DFT results

When FeAl [Pm-3m] is calculated with DFT (LDA), the net moment is 0.3 μB per atom. We ran PBE+D3(BJ) on PbAl2TiO6 [P-3m1] and found that its net moment is 0.0 μB per atom. When cubic FeCoPt$_2$ [F$\bar{4}$3m] is calculated with DFT-r2SCAN, the net moment is 1.4 μB per atom. We ran DFT-PBEsol on monoclinic Zr$_3$Nb$_2$Cr$_3$N$_8$ [Pm] (in the Ti$_3$Nb$_2$Cr$_3$N$_8$ lattice) and found that its net moment is 0.4 μB per atom. We ran WC on PdFe [Pm-3m] (remark: not the ground state) and found that its net moment is 1.7 μB per atom. In experiments on Fe0.5Pd0.5 (alloy, Fm-3m), the saturation moment per atom is 1.586 μB. When trigonal VPtSSe$_3$ [P3m1] (+0.8% (0001) biaxial strain) is calculated with DFT (LDA), the net moment is 0.2 μB per atom. When CeO6Pb2Ta [R3] is calculated with DFT-PBE, the net moment is 0.1 μB per atom. When monoclinic Cu$_2$CoF$_5$ [C2/c] is calculated with PBE+U, the net moment is 0.5 μB per atom. We ran DFT-PBEsol on tetragonal MnCo$_4$Ni$_3$ [P$\bar{4}$m2] and found that its net moment is 1.4 μB per atom. When tetragonal Eu$_2$CdZn [P4/mmm] is calculated with RPBE, the net moment is 3.6 μB per atom. We ran BLYP on monoclinic sodium ferrite [C2/m] and found that its net moment is 0.0 μB per atom. In the lab, NaFeO2 (R-3m) shows a saturation moment per atom of 1.25 μB (in a saturating field, pulsed-field magnetization to 25 T). We ran RPBE on tetragonal RuFe$_2$Ni [P4/mmm] and found that its net moment is 1.3 μB per atom. We ran DFT-PBE on trigonal VW$_2$MoS$_8$ [P3m1] and found that its net moment is 0.1 μB per atom. We ran WC on goethite (HFeO$_2$) ((010) biaxial strain, ε$_∥$ = +3%, ε$_⊥$ = 0) and found that its net moment is 0.0 μB per atom. We ran DFT-PBEsol on cubic manganese sulfide [Fm$\bar{3}$m] and found that its net moment is 1.9 μB per atom. We ran DFT-HSE06 on tetragonal RbYV$_2$O$_6$ [P4/mmm] and found that its net moment is 0.2 μB per atom. We ran DFT-r2SCAN on trigonal Ti$_2$CrN$_3$ [P$\bar{3}$m1] and found that its net moment is 0.4 μB per atom. We ran DFT (LDA) on hexagonal BaVSe$_3$ [P6$_3$/mmc] (ferromagnetically ordered) and found that its net moment is 0.2 μB per atom. When tetragonal SrFeCO$_2$ [P4/mmm] (+1.5% uniaxial deformation along [001]) is calculated with RPBE, the net moment is 0.3 μB per atom. We ran vdW-DF-cx on tetragonal MnFe$_2$CoNi$_8$ [P4mm] and found that its net moment is 1.3 μB per atom. We ran DFT-PBE on rhombohedral V$_2$Te$_3$ [R$\bar{3}$] and found that its net moment is 0.8 μB per atom. When tetragonal Nb$_2$MnB$_2$ [P4/mbm] is calculated with DFT-PBEsol, the net moment is 0.1 μB per atom. We ran mBJ on cubic Cs$_2$NaFeF$_6$ [Fm$\bar{3}$m] (-4.5% (001) biaxial strain) and found that its net moment is 0.5 μB per atom. We ran DFT-PBE on trigonal W$_2$MoReSe$_8$ [P3m1] (under 2 GPa pressure) and found that its net moment is 0.0 μB per atom.